Simulation summary

crystal; space group; system; theory; remark; net moment [μB/atom]; lab value
tetragonal GdCuOSe; P4/nmm; -; PBEsol+SOC; -; 1.7; -
L21 NbCo2Al; -; +4.5% shear, axes [001] and [110]; LDA; -; 0.4; unstrained NbCo2Al (Fm-3m): saturation moment per atom 0.3375 μB
CsCl-type CoFe; -; -; GGA-PBEsol; -; 2.2; saturation moment per atom 2.5 μB (0 K)
Pt5Ni; Amm2; -; LDA; -; 0.2; -
monoclinic Co2PdNi2; C2/m; -; PBEsol+SOC; -; 1.0; -
rhombohedral GdLaN2; R-3m; -; AM05+U; -; 1.8; -
hexagonal V6CoSe2; P-62m; with the lattice vectors of Ti6CoSe2; GGA-PBEsol; doubtful: two programs disagree under PBEsol; 0.1; -
Mn6Al2GaSi3; Immm; -; r²SCAN; -; 1.2; -